Calculated properties

PBE predicts that a neutral Ge antisite on the Si site (Ge_{Si}) (site 2 of 2) in ordered Ge0.75Si0.25 in P3m1 (32-atom supercell, Si-rich conditions) (remark: doubtful: it includes the strain energy of another functional's geometry) has a formation enthalpy of -0.06 eV. PBEsol predicts that AlAsBSb in R3m has a mean atomic volume of 20.5 Å³/atom. PBE gives Hf2O16Si4SnZr in Immm a D_calc of 6.198 g cm⁻³, a ⟨dNN⟩ of 1.864 angstrom, a lattice parameter a of 6.402 angstrom, a b lattice parameter of 6.572 angstrom, a unit-cell edge length c of 11.91 angstrom and a mean bond length at the Sn site for 6-fold coordination of 2.074 angstrom. PBEsol predicts that a (111)-oriented cubic F2Sr surface in Fm-3m (6.8 Å thick film) has an electron affinity χ of 1.43 eV. PBE gives WMoC in I-4m2 a lattice parameter a of 4.306 angstrom, a unit-cell edge length c of 8.059 angstrom, a D_calc of 12.97 g cm⁻³, a ⟨dNN⟩ of 2.083 angstrom and a closest atom–atom distance of 2.064 angstrom. PBE predicts that the (100) surface of TiCuAl2 in Imm2 (6.8 Å film) has a work function of 3.89 eV. PBEsol predicts that a (110)-oriented ordered Nb0.5Ta0.5C surface in P4/mmm (11.2 Å thick film) (remark: doubtful: it includes the strain energy of another functional's geometry) has a specific surface energy of 1.89 J/m2. When undoped BaZrO3 (cubic perovskite, Pm-3m) is measured, the band gap is 4.8 eV (powder, UV-visible spectroscopy). PBE predicts that Fe substituting for Zr in cubic BaZrO3 in Pm-3m (14.3% Fe) (remark: doubtful: the run may have ended in a false, metastable or unconverged electronic or spin state) has a computed widest band gap in the vicinity of the Fermi level of 1.007 eV and a computed electronic gap between occupied and empty levels of 0.000 eV.